Calculations on CdMgTe2 in #38 with HSE yield an optical absorption threshold at 10 per micron of 3.259 eV, a reflectance (589 nm) of 20.01 %, a refractive index n (λ = 589 nm) of 2.619, an extinction coefficient at 589 nm of 0.002, a refractive index n (λ = 193 nm) of 2.349 and an extinction coefficient at 193 nm of 2.179.
Calculations on MoO6V2 in #162 (using the Nb2MoO6 cell parameters) with r²SCAN yield a net magnetic moment μ of 0.44 μB/atom.
With GGA-PBEsol, we obtain for Al8Ir in #139 (-2.25% equibiaxial strain in (110)) an average DOS within approximately ±0.2 eV of the Fermi level of 0.424 states/eV per atom, a strain energy E_s of 10.60 meV per atom and a mean biaxial stress (tension positive) of -5.285 GPa.
Calculations on CoPd3Ta8 in #123 with v2-sregTM yield an average DOS within approximately ±0.4 eV of the Fermi level of 0.845 states/eV per atom.
With HSE, we obtain for MoN4Ta2W in #156 (pressurized to 8 GPa) an average DOS within approximately ±0.2 eV of the Fermi level of 0.235 states/eV per atom.
Calculations on CsKP2Zn2 in #164 with GGA-PBEsol yield a volume per atom of 25.6 A^3/atom.
With r²SCAN, we obtain for MoNi3 in #59 a lattice parameter a of 4.198 Å, a cell parameter along the b axis of 4.976 Å, a unit cell dimension c of 4.420 Å, a crystallographic density D_x of 9.785 g/cm³, a ⟨d_NN⟩ of 2.481 Å and a smallest separation between any molybdenum atom and another atom of 2.489 Å. As measured, it has a = 4.228, b = 5.064, c = 4.448 Å (diffraction, on the paper's own axes).
With GGA-PBEsol, we obtain for Pd6STe5 in #155 a lattice parameter a of 7.064 Å, a unit cell dimension c of 16.83 Å, a crystallographic density D_x of 8.963 g/cm³ and a ⟨d_NN⟩ of 2.687 Å.
With LDA (VWN), we obtain for Y2Pt4InGa in P-3m1 an average DOS within approximately ±0.2 eV of the Fermi level of 0.506 states/eV per atom.
Calculations on InPd2Ta in #123 with vdW-DF-cx (remark: without LO-TO splitting) yield a top zone-centre optical mode of 168 1/cm.
Calculations on LiMgPdSn in #216 with WC yield an average DOS within approximately ±0.4 eV of the Fermi level of 0.298 states/eV per atom.
With PET-OMat-S (machine-learned potential), we obtain for Bi2MoO6 in #41 a volume per atom of 14.6 A^3/atom. Experimentally, Bi2MoO6 (Pca21) has a volume of 13.59 Å³/atom (diffraction).
With revTPSS, we obtain for CaO2Zn in #59 (remark: doubtful: it includes the strain energy of another functional's geometry) a formation energy per atom of -2.14 eV atom⁻¹.
With HSE, we obtain for K2NiF4-type O4SnSr2 in #139 a lattice parameter a of 4.060 Å, a unit cell dimension c of 12.61 Å, a crystallographic density D_x of 5.719 g/cm³, a ⟨d_NN⟩ of 2.144 Å, a shortest Sr–neighbor distance in the first coordination shell of 2.404 Å and a largest Sr–ligand distance in the first coordination shell of 2.404 Å. In experiments on it, a = 4.037, c = 12.53 Å (K2MgF4 type).
Calculations on C6H8O2 in C2/c (at 2 GPa) with PBEsol+D3 yield a computed smallest direct gap of 2.547 eV.
Calculations on La3O2Sn in #139 with SOGGA11 yield a volume per atom of 23.3 A^3/atom.